DFT results

HSE06 gives rocksalt copper monoiodide a calculated band gap of 0.93 eV. Measurements on CuI (γ, cubic, F-43m) find a band gap of 3.12 eV (direct, at low temperature).
DD-r2SCANH predicts that TiPN3 in Cc has a calculated band gap of 3.75 eV.
HSE06 predicts that LaGaN2 in I-42d has a calculated band gap of 2.97 eV.
G0W0 with spin-orbit coupling predicts that Pb2WO5 in C2/m has a calculated band gap of 4.60 eV. Experimentally, it has an optical gap of 3.9 eV (at an unstated temperature, by ultraviolet and visible reflectance, on a powder).
r2SCAN predicts that Th2Re3Tc in P63/mmc has a calculated band gap of 0.00 eV.
HSE06 gives La2PoO2 in I4/mmm a calculated band gap of 2.31 eV.
r2SCAN gives Sr2AlSbO6 in C2/m a calculated band gap of 3.17 eV.
r2SCAN predicts that ScRhH in P4/mmm has a calculated band gap of 0.00 eV.
HSE06 gives β-trisilicon tetranitride in P63/m a calculated band gap of 5.78 eV. As measured, Si3N4 (amorphous) has a band gap of 5.0 eV (stoichiometric).
HSE06 gives Ta2O4IBr in Amm2 a calculated band gap of 1.55 eV.
HSE06 gives RbTlMg3Te4 in P2 a calculated band gap of 2.41 eV.
r2SCAN predicts that NbW3 in P4/mmm has a calculated band gap of 0.00 eV.
HSE06 predicts that CaSn2S3 in P-3m1 has a calculated band gap of 0.89 eV.
DD-r2SCANH with spin-orbit coupling gives anatase-type zirconium(IV) oxide in I41/amd a calculated band gap of 6.66 eV. In experiments on ZrO2 (phase not stated), the band gap is 5.8 eV (gate oxide).
GW (G0W0 from r2SCAN) predicts that TeSe5 in P2 (start: r²SCAN) has a calculated band gap of 0.82 eV.
HSE06 gives Na2AuAs in Cmcm a calculated band gap of 0.80 eV.
HSE06 gives AuAlSe2 in I-42d a calculated band gap of 1.16 eV.
HSE06 predicts that 2H-LiNbSe2 in P63/mmc has a calculated band gap of 1.02 eV.
HSE06 gives Tl2BaI4 in I4/mmm a calculated band gap of 2.19 eV.
HSE06 predicts that BiInF6 in R-3 has a calculated band gap of 5.77 eV.
r2SCAN gives BaPbSn2O6 in Imm2 a calculated band gap of 1.86 eV.
HSE06 gives PbMg2F6 in P-31m a calculated band gap of 6.68 eV.
r2SCAN+rVV10 predicts that Rb3SeS2 in P-62m has a calculated band gap of 1.41 eV.
r2SCAN+rVV10 predicts that Cd2SbI in P41212 has a calculated band gap of 1.25 eV.
r2SCAN predicts that LiAuO2 in C2/m has a calculated band gap of 1.54 eV.
r2SCAN+D4 gives ScBr3 in R-3 a calculated band gap of 3.35 eV. When it is measured, the optical gap is 3.5 eV (p to d band edge, approximate, optical absorption).
HSE06 predicts that beta-Li2TiO3 in C2/c has a calculated band gap of 4.76 eV.
r2SCAN predicts that ScIrAl5 in P4/mmm has a calculated band gap of 0.00 eV.
HSE06 gives CsBrF6 in R-3 a calculated band gap of 5.26 eV.
HSE06 gives In2S3 (diindium trisulfide) in R3m a calculated band gap of 1.97 eV. When In2S3 (I41/amd) is measured, the band gap is 2.12 eV (powder, optical characterisation).
HSE06 gives NaZnP in P63/mmc a calculated band gap of 1.86 eV.
HSE06 predicts that LiB3 in P42/mmc has a calculated band gap of 2.08 eV.